First-principles data

- orthorhombic Tm₂BaO₄ [#63]: DFT-HSE06 (remark: 4f levels left out) computed Eg^dir 4.46 eV, bandgap calculated with spin–orbit coupling (SOC) 4.40 eV
- monoclinic SnGe₉ [#4]: DFT-HSE06 computed Eg^dir 0.37 eV, bandgap calculated with spin–orbit coupling (SOC) 0.24 eV; vs experiment: Ge0.9Sn0.1 (alloy, Fd-3m): smallest direct gap = 0.53 eV (film, 59 nm, 82 K, photovoltage spectroscopy)
- (001) orthorhombic RuSc₃Br₄ surface [#62]: r2SCAN+rVV10 E_surf 0.21 J/m^2
- monoclinic InY₃Se₅ [#10]: DFT-HSE06 computed Eg^dir 1.19 eV
- orthorhombic BiCaKF₆ [#63]: DFT-r2SCAN ρ_calc 4.88 g cm⁻³, E_hull (compound itself excluded from the hull) 35 meV atom⁻¹
- RbLa2PS2 [P-3m1]: r2SCAN+rVV10 formation enthalpy -2.06 eV atom⁻¹
- orthorhombic SrH₂F₄ [#70]: DFT-r2SCAN G-modulus 16 GPa, modulus of elasticity in tension 42 GPa
- (001) tetragonal Au₇Hf₂Y surface [#129]: the study of adsorption in HSE06+D4 (starting from r2SCAN's structures) oxygen adsorption energy E_ads at the HSE06-D4 level 2.83 eV
- (10-10) hexagonal NiLaLi surface [#189], non-spin-polarized: DFT-r2SCAN E_surf 0.62 J/m^2
- rhombohedral BiPt₈La₃ [#160]: DFT-r2SCAN magnetic moment per atom 0.00 μB/atom
- PbY8Ta3O21 [P1]: r2SCANh atomic volume 13.3 Å³ per atom
- (001) orthorhombic Pd₃₃RhMn₁₀I₂ surface [#38]: RPBE RPBE-calculated hydrogen adsorption energy ΔE_H* 0.00 eV
- monoclinic BiCa₂I [#15]: DFT-r2SCAN ρ_calc 4.88 g cm⁻³, E_hull (compound itself excluded from the hull) 8 meV atom⁻¹, E_coh per atom 3.30 eV atom⁻¹
- monoclinic TiGeO₄ [#13]: r2SCANh computed bandgap 3.69 eV
- orthorhombic Pr₂SeS₂ [#62]: HSE06+D3 (remark: 4f levels left out) computed bandgap 1.10 eV
- (01-12) rhombohedral LuLi₆N₃ surface [#166]: DFT-r2SCAN ionisation potential from a semi-local functional 2.57 eV, EA (semi-local DFT) 1.59 eV